| crystal | space group | system | theory | remark | result | expt. |
|---|---|---|---|---|---|---|
| La2PtPd2 | Immm | (001) surface, 12.1 Å film | r2SCAN+SOC | doubtful: it includes the strain energy of another functional's geometry | surface energy 1.41 J/m² | - |
| AgZn7Ga4 | P-3m1 | neutral Ag-on-Zn antisite (site 2 of 4), 48-atom cell, from the pure elements | PET-OMat-S (machine-learned potential) | doubtful: it relaxed to a cell whose proportions differ from the given one's by over 8% | formation energy -0.08 eV | - |
| monoclinic NaSbS₂ | - | - | HSEsol | - | theoretical band gap 1.52 eV | optical gap 1.73 eV (at room temperature, by diffuse reflectance, on a powder) |
| orthorhombic SnPbTe₂ | Amm2 | freestanding sheet, 2 layers | LDA | - | theoretical band gap 0.58 eV | - |
| orthorhombic Re₆V₂Ta₃Si | Cmmm | - | r2SCAN | - | mean distance from Ta to its 8 nearest neighbours 2.698 Å | - |
| tetragonal Sc₂Ba₂Sb₂P(100) surface | I4/mmm | 9.8 Å film | HSE06 | - | work function 2.46 eV | - |
| triclinic AuNaI₄O₁₂ | P1 | Zr substituting for I (site 2 of 4), 1 in 8 | PBEsol | - | net spin moment of the cell 1 μB; largest spin moment on one atom 0.236 μB | - |
| trigonal ordered In₀.₅Ga₀.₅S₀.₂₅Se₀.₇₅ | P3m1 | Mn substituting for In (next to 1 In and 3 S), 1 in 8 | LDA | doubtful: it includes the strain energy of another functional's geometry | substitution energy 1.52 eV | - |
| monoclinic BiTeO₃I | P2₁/c | Sn substituting for Bi, 1 in 4 | ωB97X | doubtful | theoretical widest gap near the Fermi level 5.312 eV | - |
| monoclinic Ga₂InTe₂Se | Cm | - | M06-SX | - | theoretical band gap 1.70 eV | - |
| trigonal ordered In₀.₈₇₅Ga₀.₁₂₅Se₀.₆₂₅S₀.₃₇₅ | P3m1 | Al substituting for In (site 1 of 7), 4.76% Al | HSE06+D3 | - | theoretical widest gap near the Fermi level 1.327 eV; theoretical gap between filled and empty levels 1.327 eV | - |
| CrPd3Au | C2/c | (110) surface, 8.6 Å film | r2SCAN+rVV10 | not the ground state | theoretical band gap 0.00 eV | - |
| GaAgAuSc | - | (110) surface slab, about 9 Å thick, with Li for the outermost Ag | HSE06 | - | theoretical band gap 0.00 eV | - |
| tetragonal Al₄Ru₅Ti(110) surface | P4/mmm | 6.4 Å film | HISS | - | work function 4.86 eV | - |
| monoclinic Pd₇MgSb₂As₂(001) surface | C2/m | 15.0 Å film | r2SCAN+SOC | doubtful | work function 4.81 eV | - |
| orthorhombic ordered Ba₀.₂₅Sr₀.₅Ca₀.₂₅S | Cmmm | - | WC | doubtful | electron effective mass 0.43 electron masses | - |
| monoclinic ordered W₀.₇₅Mo₀.₂₅S₀.₂₅Se₁.₇₅ | Pm | - | DD-PBE0 | - | theoretical widest gap near the Fermi level 1.347 eV; theoretical gap between filled and empty levels 1.347 eV | - |
| SnGe5Se3Te3 | Cm | Sb substituting for Se (next to 6 Ge), 1 in 9 | r2SCAN | - | theoretical widest gap near the Fermi level 0.322 eV; theoretical gap between filled and empty levels 0.000 eV | - |
| rhombohedral ordered Mg₀.₂₅Hg₀.₅Zn₀.₂₅Te | R3m | - | PET-MAD-S 1.6 (machine-learned potential) | - | elastic constant C44 11.56 GPa; Poisson's ratio (Hill average) 0.344; longitudinal speed of sound in a polycrystal 3.051 km/s; transverse speed of sound in a polycrystal 1.486 km/s; elastic Debye temperature 154.6 K | - |
| Hf2VS6 | R-3 | - | r2SCAN+D3(BJ) | - | magnetic moment 0.11 μB per atom | - |
| monoclinic MoW₂S₄Te₂ | Cm | freestanding sheet, 2 layers | LDA | doubtful | ionization energy 4.05 eV | - |
| tetragonal Ni₂Nb(001) surface | I4/mmm | 15.6 Å film | HSE06 | doubtful: it includes the strain energy of another functional's geometry | surface energy 2.57 J/m² | - |
| orthorhombic IrV₂Ti(110) surface | Ama2 | 5.9 Å film | PBEsol | - | work function 4.13 eV | - |
| Pt3Al | P4/mbm | Mn substituting for Al, 1 in 8 | r2SCAN | - | substitution energy 1.19 eV | - |
| orthorhombic Sn₃Mg₄ | Immm | neutral Sn on the Mg site (next to 7 Mg and 5 Sn), 35-atom cell | r2SCAN | - | mean outward shift of the defect site's first shell of neighbours 0.034 Å; largest shift of a host atom 0.277 Å | - |
| orthorhombic Al₂CuPd₂Y₃Mg(010) surface | Amm2 | 6.2 Å film | r2SCAN | - | density of states within about 0.2 eV of the Fermi level 0.689 states/eV per atom | - |
| tetragonal Ag₃PdSr₂Sb₄ | P4̄m2 | neutral Ag on the Sb site (site 3 of 3), 40-atom cell, from the pure elements | r2SCAN | - | formation energy 1.34 eV | - |
| Fe2Co | P-6m2 | (11-20) surface, 3.6 Å film | HSE06 | - | theoretical band gap 0.00 eV | - |
| monoclinic Zr₃S₂Se₄ | C2/m | freestanding sheet, 2 layers | vdW-DF | doubtful | electron effective mass 0.45 electron masses | - |
| orthorhombic Au₃CuNi₁₀Ir₂ | Pmmm | - | r2SCAN | - | density of states within about 0.4 eV of the Fermi level 1.062 states/eV per atom | - |
| LaGd2Al3F18 | Immm | - | HISS | - | magnetic moment 0.58 μB per atom | - |
| tetragonal ordered InP₀.₈As₀.₂(100) surface | I4̄ | 9.3 Å film | r2SCAN | - | ionization energy 4.66 eV | - |